TaCu5 in P-62m, uniaxial strain ε = +3% along [0001] by ADP (force field) (remark: doubtful: it relaxed to a cell whose proportions differ from the given one's by over 8%) → average volume per atom 14.0 Å³ per atom
La2RuAlO6 in R-3 by PBEsol → average volume per atom 11.5 Å³ per atom
LiO in P63/mmc, started as wurtzite by LDA → average volume per atom 9.2 Å³ per atom
Sr2In6Pb in P-3m1 by r2SCAN → average volume per atom 29.5 Å³ per atom
ordered PbS0.5Te0.5 in P4/mmm by PBEsol → average volume per atom 29.9 Å³ per atom
silver indium selenide in P42/m, uniaxial strain ε = +0.5% along [100] by r2SCAN → average volume per atom 33.7 Å³ per atom; vs experiment: unstrained AgInSe2 (I-42d): volume 27.00 Å³/atom (diffraction)
B2 HfRu in Pm-3m by PET-MAD-S 1.6 (machine-learned potential) → average volume per atom 17.0 Å³ per atom; vs experiment: volume 16.90 Å³/atom (diffraction)
rock-salt tantalum nitride, at 5 gigapascals by optB88-vdW → average volume per atom 10.6 Å³ per atom; vs experiment: TaN (P6/mmm) at ambient pressure: volume 11.28 Å³/atom (diffraction)
PuRh3 in Pm-3m by PBEsol → average volume per atom 15.2 Å³ per atom; vs experiment: volume 16.11 Å³/atom (diffraction)
Ni2CuSe6 in C2/m by r2SCAN+rVV10 → average volume per atom 18.3 Å³ per atom
BeZnSiGeAs4 in P1 by PBEsol → average volume per atom 20.5 Å³ per atom
Au2Al2C3 in R3m, at 4.5 GPa by PET-OMat-S (machine-learned potential) → average volume per atom 13.2 Å³ per atom